{"formula": "cubic Ni₂AgSn", "sg": "Fm3̄m", "xc": "DFT (PBEsol)", "atomic volume [Å3/atom]": 14.1}
{"formula": "rhombohedral CuGaO₂", "sg": "R3m", "case": "(0001) biaxial strain, ε = +3%", "experimental value": "unstrained CuGaO2 (R-3m): volume 11.32 Å³/atom (diffraction)", "xc": "DFT (PBEsol)", "atomic volume [Å3/atom]": 12.2}
{"formula": "cubic Ba₂TiSnO₆", "sg": "Fm3̄m", "xc": "WC", "atomic volume [Å3/atom]": 13.4}
{"formula": "InAl2As3", "sg": "P3m1", "xc": "DFT (PBE)", "atomic volume [Å3/atom]": 25.4}
{"formula": "orthorhombic GeTe", "sg": "Pnma", "experimental value": "GeTe (Fm-3m): volume 26.81 Å³/atom (diffraction)", "xc": "DFT-LDA", "atomic volume [Å3/atom]": 25.5}
{"formula": "Heusler MnNi₂Sn", "sg": "Fm3̄m", "case": "uniaxial strain ε = -2% along [110]", "experimental value": "unstrained MnNi2Sn (Fm-3m): volume 13.85 Å³/atom (diffraction)", "xc": "DFT (PBEsol)", "atomic volume [Å3/atom]": 13.2}
{"formula": "K2TaNbO6", "sg": "Amm2", "case": "+1.5% biaxial strain in the (001) plane", "xc": "DFT (PBEsol)", "atomic volume [Å3/atom]": 13.0}
{"formula": "tetragonal Fe₂CoNi₂", "sg": "I4mm", "xc": "MACE-MPA-0 (machine-learned potential)", "atomic volume [Å3/atom]": 11.4}
{"formula": "cubic Mg₂Pb", "sg": "Fm3̄m", "case": "4.5 GPa", "experimental value": "Mg2Pb (Fm-3m) at ambient pressure: volume 26.62 Å³/atom (diffraction)", "xc": "PBE+SOC", "atomic volume [Å3/atom]": 25.2}
{"formula": "MgZr2O5", "sg": "Cmcm", "xc": "rigid-ion Morse (force field)", "atomic volume [Å3/atom]": 13.8}
{"formula": "orthorhombic Cd₃TeS₂", "sg": "Cmc2₁", "case": "uniaxial strain ε = +2.4% along [100]", "xc": "DFT-LDA", "atomic volume [Å3/atom]": 27.3}
{"formula": "trigonal Cu₂ZrP₂", "sg": "P3̄m1", "case": "(0001) biaxial strain, ε = +0.8%", "xc": "DFT-LDA", "atomic volume [Å3/atom]": 14.9}
{"formula": "hexagonal TaNb₆N₇", "sg": "P6̄m2", "case": "(0001) biaxial strain, ε = +2.4%", "xc": "DFT (PBE)", "atomic volume [Å3/atom]": 11.4}
{"formula": "Ga2AlSb3", "sg": "Imm2", "xc": "PET-OMat-S (machine-learned potential)", "atomic volume [Å3/atom]": 30.1}
{"formula": "Sc2Fe17C3", "sg": "R-3m", "xc": "SevenNet-l3i5 (machine-learned potential)", "atomic volume [Å3/atom]": 11.7}
{"formula": "tetragonal TiNbCo₆", "sg": "P4/mmm", "case": "(001) biaxial strain, ε = +1.5%", "xc": "PET-OMat-S (machine-learned potential)", "atomic volume [Å3/atom]": 11.9}
{"formula": "wurtzite ZnSe", "sg": "P63mc", "experimental value": "volume 22.39 Å³/atom (diffraction)", "xc": "Stillinger-Weber (force field)", "atomic volume [Å3/atom]": 22.8}
{"formula": "AlIn2GaO6", "sg": "R3", "xc": "DFT (r2SCAN)", "atomic volume [Å3/atom]": 10.9}
{"formula": "orthorhombic Mg₅HgO₆", "sg": "Cmmm", "xc": "TPSS", "atomic volume [Å3/atom]": 10.7}
{"formula": "orthorhombic AlInPSb", "sg": "Pmm2", "xc": "DFT (PBEsol)", "atomic volume [Å3/atom]": 27.0}
{"formula": "trigonal LaYO₃", "sg": "P3m1", "xc": "SevenNet-0 (machine-learned potential)", "atomic volume [Å3/atom]": 15.3}
{"formula": "monoclinic In₂Ge₂O₇", "case": "uniaxial strain ε = -2.4% along [001]", "experimental value": "unstrained In2Ge2O7 (C2/m): volume 12.54 Å³/atom (diffraction)", "xc": "DFT (PBEsol)", "atomic volume [Å3/atom]": 12.9}
{"formula": "tetragonal perovskite BaTiO₃", "experimental value": "volume 12.86 Å³/atom (diffraction)", "xc": "DFT (r2SCAN)", "atomic volume [Å3/atom]": 13.0}
{"formula": "trigonal Zn₄S₃Se", "sg": "P3m1", "xc": "DFT (PBEsol)", "atomic volume [Å3/atom]": 20.0}
{"formula": "tetragonal Al₂PAs", "sg": "P4̄m2", "case": "(001) biaxial strain, ε = +1.2%", "xc": "DFT (PBE)", "atomic volume [Å3/atom]": 22.4}
{"formula": "tetragonal CdSnO₂", "sg": "P4mm", "xc": "rev-vdW-DF2", "atomic volume [Å3/atom]": 17.4}
{"formula": "orthorhombic NbW₃S₈", "sg": "Pmm2", "case": "(010) biaxial strain, ε = +0.5%", "xc": "GFN1-xTB (tight binding)", "atomic volume [Å3/atom]": 17.0}
{"formula": "trigonal InGaP₂", "sg": "P3m1", "xc": "GFN1-xTB (tight binding)", "atomic volume [Å3/atom]": 24.2}
{"formula": "HfSi3C2Ge2", "sg": "Amm2", "xc": "PET-OMat-S (machine-learned potential)", "atomic volume [Å3/atom]": 16.7}
{"formula": "hexagonal KCa₄AsO₃", "sg": "P6̄m2", "case": "(101̄0) biaxial strain, ε = -2%", "xc": "MACE-MPA-0 (machine-learned potential)", "atomic volume [Å3/atom]": 23.7}
{"formula": "hexagonal Ga₂TeSe", "sg": "P6̄m2", "case": "P6̄m2-ordered, unlike-pair fraction 5%", "xc": "PET-MAD-S 1.6+D3(BJ) (machine-learned potential)", "atomic volume [Å3/atom]": 27.3}
{"formula": "tetragonal TiTaNbCo₉", "sg": "P4mm", "case": "(110) biaxial strain, ε = +3%", "xc": "MACE-MPA-0 (machine-learned potential)", "atomic volume [Å3/atom]": 12.5}